Simulation summary

We ran hybrid DFT (HSE06) on IrCu8 (I4/mmm) (+1.5% uniaxial strain along [110], other dimensions held) and found that its density of electronic states g(E) within roughly 0.2 eV on either side of the Fermi level is 0.289 states/eV per atom, its strain energy per atom is 1.554 meV atom⁻¹ and its uniaxial stress (+ tensile, − compressive) is 2.571 GPa.
We ran HSE06+D3(BJ) on shcherbinaite (divanadium pentoxide) and found that its V/N is 12.5 Å^3/atom. When it is measured, the volume is 12.65 Å³/atom (diffraction).
We ran hybrid DFT (HSE06) on AlPd<sub>2</sub>Mg<sub>6</sub> (P-3m1, No. 164) and found that its heat of formation is -0.37 eV/atom.
We ran DFT (r2SCAN) on Hg<sub>3</sub>Be<sub>3</sub>S<sub>4</sub>Se<sub>2</sub> (P3m1, No. 156) and found that its heat of formation is -0.52 eV/atom.
When Zn<sub>2</sub>AgAu (Fm-3m, No. 225) is calculated with rSCAN, the V/N is 15.5 Å^3/atom. When Zn2AgAu (Fm-3m) is measured, the volume is 15.60 Å³/atom (diffraction).
When Ag<sub>4</sub>Mg<sub>2</sub>Ba (I4/mmm, No. 139) is calculated with r²SCAN+rVV10, the heat of formation is -0.20 eV/atom.
We ran PET-MAD-S 1.6 (machine-learned potential) on ScCsS<sub>2</sub> (R-3m, No. 166) (remark: without LO-TO splitting) and found that its highest phonon wavenumber at q = 0 (without LO–TO splitting) is 324 cm^-1.
When Cu<sub>2</sub>AgPS<sub>4</sub> (Pmn2<sub>1</sub>, No. 31) (ε<sub>biax</sub> = +1.6% in the (001) plane, all other strains zero) is calculated with DFT (PBEsol), the lowest zone-center optical phonon frequency (negative if imaginary) is 40.13 cm^-1.
We ran DFT (PBEsol) on Cu<sub>2</sub>SrSiS<sub>4</sub> (I-42m, No. 121) (under biaxial strain of +3.6% in the (001) plane) (remark: doubtful: two programs disagree under PBEsol) and found that its lowest zone-center optical phonon frequency (negative if imaginary) is 33.22 cm^-1.
We ran vdW-DF on Re3S4SeTe (Cm) and found that its density of electronic states g(E) within roughly 0.4 eV on either side of the Fermi level is 0.418 states/eV per atom.
When AgNi<sub>2</sub>Co (R-3m, No. 166) is calculated with hybrid DFT (HSE06), the calculated band gap is 0.00 eV.
We ran MS-PBEl on PtIrPr (Imma, No. 74) and found that its heat of formation is -0.97 eV/atom.
When ordered Ga<sub>0.75</sub>Al<sub>0.25</sub>P<sub>0.25</sub>As<sub>0.75</sub> (R3m, No. 160) (under biaxial strain of -1.2% in the (11-20) plane) is calculated with hybrid DFT (HSE06), the length of lattice vector a is 3.951 Å, the c is 38.54 Å, the density is 4.661 g/cm3, the average nearest-neighbor distance is 2.402 Å, the smallest first-neighbour distance of gallium is 2.350 Å and the longest Ga–neighbour distance in the first coordination sphere is 2.440 Å.
When InAl3AsSb3 (R3m) is calculated with SevenNet-0 (machine-learned potential), the G<sub>VRH</sub> is 17.31 GPa, the isotropic Young's modulus in the Voigt–Reuss–Hill (VRH) scheme is 46.40 GPa, the elastic stiffness c11 is 72.13 GPa, the elastic stiffness c12 is 36.84 GPa, the elastic stiffness c13 is 35.06 GPa and the elastic stiffness c33 is 77.47 GPa.
We ran LAK on ZrSi (Cmcm) and found that its density of electronic states g(E) within roughly 0.4 eV on either side of the Fermi level is 0.348 states/eV per atom.
When Cr2GaB (P63/mmc) is calculated with DFT (PBEsol), the density of electronic states g(E) within roughly 0.2 eV on either side of the Fermi level is 0.877 states/eV per atom, the G<sub>VRH</sub> is 119.6 GPa, the isotropic Young's modulus in the Voigt–Reuss–Hill (VRH) scheme is 297.1 GPa, the elastic stiffness c11 is 315.8 GPa, the elastic stiffness c12 is 95.04 GPa and the elastic stiffness c13 is 151.5 GPa.